[r2SCAN] NiRuVSi3 (Pmm2, No. 25): N(E) within ~0.2 eV of EF = 0.430 states/eV per atom
[r2SCAN+D3(BJ)] C4H8N10O8 (P-1, No. 2), pressure: 3 GPa (remark: doubtful): reciprocal of the direction-averaged inverse hole effective mass = 3.740 m0
[PET-OMat-S (machine-learned potential)] W3HfN2 (P4mm, No. 99) (remark: without LO-TO splitting): top zone-centre optical mode = 625 cm-1
[SOGGA] PbRuLa3 (Pm-3m, No. 221), fixed La3RuSn cell: νH = 0.298, longitudinal sound speed in the polycrystalline material = 3.564 km/s, transverse wave speed cT in a polycrystalline solid = 1.911 km/s, Debye temperature (elastic) = 203.4 K
[LC-ωPBE] tetragonal yttrium orthoniobate, +2% equibiaxial strain in (001): computed VBM–CBM gap = 11.01 eV [measured: unstrained YNbO4 (C2/c): band gap 4.1 eV (powder, absorption edge and luminescence excitation)]
[r2SCAN] AlTa2Ti3C2 (P3m1, No. 156): N(E) within ~0.2 eV of EF = 0.649 states/eV per atom
[PBEsol] Bi4Pt4Zr2Hf (Aem2, No. 39) (remark: doubtful: the gap is so narrow that the bands may be inverted): reciprocal of the direction-averaged inverse hole effective mass = 0.362 m0
[HSE03] FeErC2 (Amm2, No. 38): magnetic moment = 1.32 μB/atom
[HSE06] AlInNSb (P2_1/m, No. 11): computed VBM–CBM gap = 0.00 eV
[HSE06] Cd2Ag3AsO6 (C2/m, No. 12): computed VBM–CBM gap = 1.36 eV
[rMS-RPBEl] Pb2BaTe3 (P-3m1, No. 164): reciprocal of the direction-averaged inverse hole effective mass = 0.340 m0
[PBEsol] CoZr6Se2 (P-62m, No. 189): volume per atom = 18.7 Å3/atom
[PBEsol+D3] Cs3PSeS2 (Cc, No. 9): electron band mass = 0.68 m0
[HSE06+D3] cinnabar-type mercury monoxide, -1.5% equibiaxial strain in (10-10): volume per atom = 16.9 Å3/atom [measured: unstrained HgO (Imm2): volume 16.13 Å³/atom (diffraction)]
[TASK] magnesium orthogermanate (Fd-3m, No. 227): electron band mass = 0.41 m0
[mBJ] CsICl6 (R-3, No. 148), -4.5% equibiaxial strain in (0001): photon energy at which the absorption coefficient reaches 10 μm⁻¹ = 2.951 eV, reflectance (589 nm) = 15.45 %, refractive index at a wavelength of 589 nm = 2.295, imaginary refractive index (589 nm) = 0.000, refractive index at a wavelength of 193 nm = 0.069, imaginary refractive index (193 nm) = 0.000